Calculated properties

| Formula | Space group | System | Functional | Remark | Result | experimental value |
|---|---|---|---|---|---|---|
| WTaCN | #31 | - | hybrid DFT (HSE06) | - | calculated band gap 0.00 eV | - |
| Rb2Li2TeSe | Imma | - | PET-OMat-S (machine-learned potential) | - | transverse elastic wave velocity in the polycrystal 1.795 km/s; Debye characteristic temperature from elastic data 190.0 K | - |
| Al$_{4}$RhRu$_{3}$ | #65 | - | DFT (PBEsol) | - | lowest zone-centre optic mode frequency (negative when imaginary) 120.5 1/cm; electron-phonon mass enhancement parameter λ 0.320; 300 K electron mean free path 9.468 nm | - |
| AlB$_{4}$N$_{5}$ | #44 | (001) biaxial strain, ε = +1% | DFT (r2SCAN) | - | longest B bond length in the first coordination shell 1.634 Å; out-of-plane strain normal to (001) -0.631 % | - |
| TlCuSSe | #24 | - | PET-MAD-S 1.6 (machine-learned potential) | - | lowest zone-centre optic mode frequency (negative when imaginary) 50.56 1/cm | - |
| GaAuNi$_{2}$ | #123 | - | DFT (PBEsol) | - | mean carrier speed at the Fermi energy 2.111 10⁵ m/s | - |
| BaSe$_{3}$ | #113 | under uniaxial strain of +2.4% in the [100] direction | hybrid DFT (HSE06) | - | calculated direct gap E$_{g}$,dir 1.892 eV | unstrained BaSe3 (P-421m): smallest direct gap = 1.7 eV (powder, optical absorption edge) |
| LiPbSb | F-43m | - | vdW-DF3-opt2 | doubtful: the cell is unstable against strain in DFT | C11 36.01 GPa; C12 29.53 GPa; C44 -7.85 GPa | - |